Al3GaAs4 (Amm2)
functional: CHGNet 0.3.0 (machine-learned potential)
V/N: 23.6 A^3/atom

Cs2Al2SO3 (R-3m), -0.75% biaxial strain in the (0001) plane
functional: PBE
a-axis lattice constant: 5.795 angstrom
lattice constant c: 17.11 angstrom
D_calc: 4.004 g/cm³
average distance from each atom to its closest neighbor: 2.245 angstrom
shortest S nearest-neighbour distance: 2.371 angstrom
distance from S to its farthest first-shell neighbor: 2.371 angstrom

W2VN3 (R32)
functional: SevenNet-l3i5 (machine-learned potential)
single-crystal elastic constant C44: 98.37 GPa
Poisson's ratio (Voigt–Reuss–Hill average): 0.336
aggregate compressional wave velocity V_P: 6.186 km/s
aggregate shear-wave velocity V_S: 3.075 km/s
elastic-constant Debye temperature T_D: 478.4 K

TaSbO5 (Pm), under biaxial strain of -1.6% in the (100) plane
functional: PBE
hole effective mass (harmonic mean over directions): 1.866 m_0

alpha-CsCl (Pm-3m), under biaxial strain of +1.5% in the (001) plane
functional: GW (G₀W₀@LDA)
computed VBM–CBM gap: 7.69 eV
experimental value: unstrained CsCl (CsCl type, Pm-3m): band gap = 8.3 eV (mostly low-temperature values)

Te2MoO9 (P-3m1)
functional: PBE
D_calc: 4.951 g/cm³
average distance from each atom to its closest neighbor: 1.901 angstrom

CrFeO3 (R32), +1.5% biaxial strain in the (11-20) plane
functional: rigid-ion Morse (force field)
strain energy: 5.134 meV/atom
average in-plane stress (tensile positive): 5.573 GPa

Sb2SeTe2, sheet
functional: PBE
ionization energy: 4.74 eV

GaSc2N3 (P3m1)
functional: MACE-MPA-0 (machine-learned potential)
V/N: 12.8 A^3/atom

TiSiC2 (P3m1), under biaxial strain of +3.6% in the (0001) plane
functional: PBE
frequency of the lowest Γ-point optical mode (negative values denote imaginary frequencies): 61.57 cm^-1
average ε_∞: 12.62
mean long-wavelength refractive index: 3.552

MnCaF4 (I4/mcm)
functional: SevenNet-l3i5 (machine-learned potential)
remark: without LO-TO splitting
ω_max(Γ): 408 cm^-1

HfOS (P213)
functional: PBEsol
electron effective mass: 0.87 m_0

PdCrO2 (C2/m)
functional: PET-OMat-S (machine-learned potential)
V/N: 11.9 A^3/atom

ScYN2 (P3m1), uniaxial strain ∥ [0001]: +2%
functional: PBE
strain energy: 5.284 meV/atom
applied uniaxial stress (σ > 0 for tension): 6.744 GPa

HfTi2Si2 (I4/mmm), on the lattice of HfNi2Si2
functional: PBE
density of states within about 0.2 eV of the Fermi energy: 0.629 states/eV per atom

BiSbSe4 (Cmmm)
functional: revPBE
computed VBM–CBM gap: 0.00 eV

CaZnO2 (P3m1)
functional: MACE-MPA-0 (machine-learned potential)
Voigt–Reuss–Hill shear modulus: 21.97 GPa
Hill-averaged Young's modulus: 60.84 GPa
single-crystal elastic constant C11: 125.0 GPa
single-crystal elastic constant C12: 76.94 GPa
single-crystal elastic constant C13: 74.25 GPa
single-crystal elastic constant C33: 98.19 GPa

ZnMgO2 (Pmn21), under biaxial strain of +1.6% in the (001) plane
functional: PBE
a-axis lattice constant: 3.355 angstrom
cell parameter along the b axis: 5.764 angstrom
lattice constant c: 5.156 angstrom
D_calc: 4.053 g/cm³
average distance from each atom to its closest neighbor: 2.004 angstrom
shortest Mg nearest-neighbour distance: 2.000 angstrom

HgNdMgNa (F-43m)
functional: MS2
remark: not the ground state
V/N: 26.7 A^3/atom

Sb2Se2Te (R3m), -2% biaxial strain in the (0001) plane
functional: PBE+D3(BJ)
strain energy: 6.247 meV/atom
average in-plane stress (tensile positive): -1.818 GPa

FeCoSi4 (R-3m)
functional: PBEsol
V/N: 12.7 A^3/atom

SnSiO4 (P2)
functional: LAK
hole effective mass (harmonic mean over directions): 6.088 m_0

Cd3Mg3SSe5 (P3m1)
functional: PET-OMAD-S (machine-learned potential)
V/N: 26.5 A^3/atom

RbO3Br (R3m)
functional: PBEsol
D_calc: 3.996 g/cm³
average distance from each atom to its closest neighbor: 1.954 angstrom
a-axis lattice constant: 6.143 angstrom
lattice constant c: 8.138 angstrom
average distance from the Rb site to its 12 nearest neighbors: 3.194 angstrom
experimental value: a = 6.218, c = 8.099 Å (298 K, X-ray powder diffraction)

Ni5Ce (P6/mmm), relaxed at 12 GPa starting from Imm2
functional: MACE-MPA-0 (machine-learned potential)
enthalpy relative to the P6/mmm phase: 0.000 meV/atom

HgZnSeTe (R3m)
functional: PBEsol
remark: doubtful
single-crystal elastic constant C44: 15.85 GPa
Poisson's ratio (Voigt–Reuss–Hill average): 0.358
aggregate compressional wave velocity V_P: 3.148 km/s
aggregate shear-wave velocity V_S: 1.479 km/s
elastic-constant Debye temperature T_D: 162.6 K

In4SSe3Te2, isolated sheet
functional: PBE
average distance from each atom to its closest neighbor: 2.762 angstrom
height difference Δz between the highest and lowest atoms: 6.836 angstrom
a-axis lattice constant: 4.012 angstrom
cell parameter along the b axis: 7.111 angstrom
average distance from the In site to its 6 nearest neighbors: 2.867 angstrom

Sr2HfSiO6 (P4/mmm), at 5 GPa
functional: BLYP
V/N: 12.3 A^3/atom

Fe2SiSn2 (Cmce)
functional: PBE
magnetic moment: 0.69 μB/atom

TaBiCa2O6 (P21/c), at 8 gigapascals
functional: SevenNet-l3i5 (machine-learned potential)
V/N: 13.3 A^3/atom

LiPb (P4/mmm)
functional: LDA
density of states within about 0.2 eV of the Fermi energy: 0.336 states/eV per atom
⟨v_F⟩: 13.55 10⁵ m/s

Nb3TaO8 (Pmmm), +1.5% biaxial strain in (001), no Poisson relaxation
functional: r²SCAN
average distance from each atom to its closest neighbor: 2.034 angstrom
shortest Ta nearest-neighbour distance: 1.998 angstrom
distance from Ta to its farthest first-shell neighbor: 2.074 angstrom